Task: estimate the GGA-PBEsol result for Ag-site Zn (ZnAg) in La4Au3Ag (space group Pm) (sublattice concentration 1/4).
Answer: energy of substitution 0.1 eV

Task: estimate the GGA-PBEsol result for Zr2Sn2FeCo (space group P4212).
Answer: lattice parameter a 6.532 angstrom, unit-cell parameter c 4.877 angstrom, theoretical density 8.533 g cm⁻³, mean nearest-neighbor separation 2.566 angstrom and average Co nearest-neighbor distance 2.241 angstrom

Task: estimate the HSE12s result for Te-site I (ITe) (next to 3 La, 1 Sc and 2 Y) in La3Y2ScTe6 (space group P-1) (sublattice concentration 1/18).
Answer: electronic density of states near the Fermi level (within about 0.4 eV) 0.535 states/eV per atom

Q: What does GGA-PBEsol give for Y-site Hf (HfY) (site 3 of 3) in Y5ScN6 (space group C2/m) (sublattice concentration 1/15)?
A: The calculated gap between the highest occupied and lowest unoccupied levels is 0.000 eV.

Task: estimate the r²SCAN result for Se-site Cl (ClSe) (3-fold site) in LaCuSe2 (space group P21/c) (sublattice concentration 1/16).
Answer: energy of substitution 0.4 eV

Q: What does GGA-PBEsol give for a neutral Ga interstitial in Ga6P2AsSb3 (space group P1) (24-atom cell, from the pure elements) (remark: doubtful)?
A: The defect formation enthalpy ΔHf is 1.4 eV.

Q: What does AM05 give for Mo-site Sr (SrMo) (site 1 of 2) in MoN (space group P63/mmc) (sublattice concentration 1/16)?
A: The electronic density of states near the Fermi level (within about 0.4 eV) is 0.405 states/eV per atom.

Task: estimate the r²SCAN+rVV10 result for MgYAlGe2 (space group P3m1).
Answer: electronic density of states near the Fermi level (within about 0.4 eV) 0.130 states/eV per atom

Q: What does PBEsol+U give for the (101) surface of SrZn2P2 (space group I4/mmm) (11.2 Å film)?
A: The E_vac − E_VBM is 4.8 eV.
Measurements on SrZn2P2 (P-3m1) find an ionisation energy of 5 eV (powder, photoelectron yield spectroscopy).

Q: What does HSEsol give for a thin (001)-oriented layer of PtCu4 (roughly 7 Å in thickness, outermost Cu sites occupied by Fe)?
A: The magnetic moment is 1.4 μB per atom.

Q: What does r²SCAN give for Au substituting for Pt in Zr2PtSi2 (space group P4/mbm) (1 in 6)?
A: The energy of substitution is 1.6 eV.

Q: What does GGA-PBEsol give for the (11-20) surface of Nb2CN (space group P3m1) (4.6 Å film)?
A: The E_surf is 3.0 J/m2.